HSE06 gives tetragonal Cu$_{2}$RhSiSe$_{4}$ (space group I-42m) a calculated electronic band gap of 0.84 eV.
HSE06 gives orthorhombic BeSiN$_{2}$ (space group Pmc2$_{1}$) a calculated electronic band gap of 6.39 eV.
HSE06 gives CsSrI3 (space group Cmcm) a calculated electronic band gap of 4.84 eV.
r2SCAN predicts that orthorhombic KNa$_{2}$CuGe$_{3}$Si (space group Pmn2$_{1}$) has a calculated electronic band gap of 0.90 eV.
r2SCAN gives tetragonal Ti$_{2}$NH (space group I4$_{1}$/amd) a calculated electronic band gap of 0.00 eV.
HSE06 predicts that orthorhombic NaB$_{3}$CN$_{2}$ (space group Cmcm) has a calculated electronic band gap of 1.68 eV.
HSE06 gives inverse spinel Cd$_{2}$SnO$_{4}$ (space group Imma) a calculated electronic band gap of 1.86 eV.
HSE06 predicts that tetragonal manganese uranium nitride MnU$_{4}$N$_{8}$ (space group P4/mmm) has a calculated electronic band gap of 0.38 eV.
rev-vdW-DF2 gives hexagonal AsF$_{5}$ (space group P6$_{3}$/mmc) a calculated electronic band gap of 4.75 eV.
HSE06 predicts that Ba3LaRu2O9 (space group P63/mmc) has a calculated electronic band gap of 1.66 eV.
r2SCANh gives monoclinic Cu$_{16}$Cd$_{7}$PtSi$_{8}$Te$_{8}$S$_{24}$ (space group Cm) a calculated electronic band gap of 0.90 eV.
DD-r2SCANH with spin-orbit coupling gives monoclinic magnesium tantalum nitride Mg$_{2}$TaN$_{3}$ (space group P2$_{1}$/c) a calculated electronic band gap of 2.52 eV.
HSE06 predicts that InBrF2 (space group I41/amd) has a calculated electronic band gap of 4.08 eV.
HSE06 predicts that BC2N (space group Cm) has a calculated electronic band gap of 0.82 eV. In experiments on BC2N (phase not stated), the band gap is 2.0 eV.
r2SCAN+rVV10 predicts that Al3AsS3 (space group Pc) has a calculated electronic band gap of 2.60 eV.
HSE06 predicts that orthorhombic strontium tin oxide Sr$_{2}$SnO$_{4}$ (space group Pbam) has a calculated electronic band gap of 4.14 eV. Experiment gives Sr2SnO4 (Cmce) an optical gap of 4.6 eV (roughly, at an unstated temperature, by optical absorption).
HSE06 gives cubic AsS$_{3}$ (space group P4$_{1}$32) a calculated electronic band gap of 3.35 eV.
r2SCAN+rVV10 predicts that SnSiO2F4 (space group Cmme) has a calculated electronic band gap of 4.14 eV.
r2SCAN+rVV10 predicts that monoclinic vanadium oxide V$_{3}$O$_{7}$ (space group Cc) has a calculated electronic band gap of 0.43 eV.
HSE06 gives monoclinic lithium calcium vanadium oxide LiCa$_{5}$V$_{3}$O$_{9}$ (space group Cm) a calculated electronic band gap of 1.29 eV.
HSE06 gives orthorhombic ZnMoTeO$_{6}$ (space group P2$_{1}$2$_{1}$2) a calculated electronic band gap of 4.34 eV.
HSE06 predicts that tetragonal Be(HCO$_{3}$)$_{2}$ (space group P4$_{1}$22) has a calculated electronic band gap of 8.11 eV.
r2SCANh gives Mg11InSe4S8 (space group P1) a calculated electronic band gap of 1.54 eV.
DD-r2SCANH gives orthorhombic SmAcO$_{2}$I$_{2}$ (space group Pmma) (remark: 4f levels left out) a calculated electronic band gap of 5.71 eV.